r2SCAN+rVV10 predicts that orpiment (diarsenic trisulfide) has a cell volume per atom of 23.6 A^3/atom. Experimentally, it has a volume of 23.14 Å³/atom (diffraction).
r²SCAN predicts that hcp rhenium (no spin) has a cell volume per atom of 14.7 A^3/atom. Experiment gives Re (P63/mmc) a volume of 14.71 Å³/atom (diffraction).
HSE predicts that GdInBr6 (C2) has a calculated direct gap Eg^dir of 3.70 eV and a calculated energy gap including spin-orbit interaction of 3.62 eV.
r²SCAN gives Th8GeSi7 (Cm) a ρ_calc of 8.98 g/cm3, a decomposition energy (negative if stable) of 17 meV atom⁻¹, an E_coh of 5.98 eV atom⁻¹ and a total density of states (TDOS) at EF of 0.52 per eV per atom.
r2SCAN+rVV10 predicts that rhombohedral SrMgSbBr (R-3m, No. 166) has a cell volume per atom of 31.7 A^3/atom.
r²SCAN predicts that orthorhombic TaVNi (Cmcm, No. 63) (remark: the magnetic order is undecided) has a maximum on-site magnetic moment of 0.78 μ_B, a spontaneous magnetization of 0.32 T, a magnitude of the spin polarisation of the Fermi-level density of states of 7 % and an E(lowest non-FM order) − E(FM) of 2 meV per magnetic atom.
r2SCAN+rVV10 predicts that triclinic Te16O33 (P1, No. 1) has a self-trapping energy of the hole polaron of 1.29 eV and an ε_STH − ε_VBM of 2.45 eV.
r2SCAN+rVV10 gives tetragonal Mg2PdTe2 (I-42d, No. 122) a total magnetic moment per atom of 0.00 Bohr magnetons per atom.
HSE gives Na3GeTeSe2 (P21/c) a calculated bandgap of 2.56 eV.
r²SCAN predicts that the (1 1 1) surface plane of monoclinic La2TiVO6 (P21/c, No. 14) has a r2SCAN molecular adsorption energy of CH4 of -0.23 eV.
r²SCAN predicts that tetragonal Cu2As (P4/nmm, No. 129) has a ΔHf of 0.00 eV atom⁻¹.
r2SCAN+rVV10 predicts that triclinic PbVO3(OH) (P-1, No. 2) has a calculated bandgap of 2.88 eV.